TaSiAs (space group P4/nmm); rev-vdW-DF2; volume 16 Å³ per atom [observed: volume = 16.03 Å³/atom (diffraction)]
tetragonal ordered Ge0.125Si0.875 (space group P-4m2); GGA-PBEsol; volume 20 Å³ per atom
rhombohedral NiGeSb (space group R-3m); LDA; volume 18 Å³ per atom
orthorhombic GaAsO4 (space group C222_1); r2SCAN+rVV10; volume 14 Å³ per atom [observed: GaAsO4 (P3121): volume = 13.61 Å³/atom (173 K, diffraction)]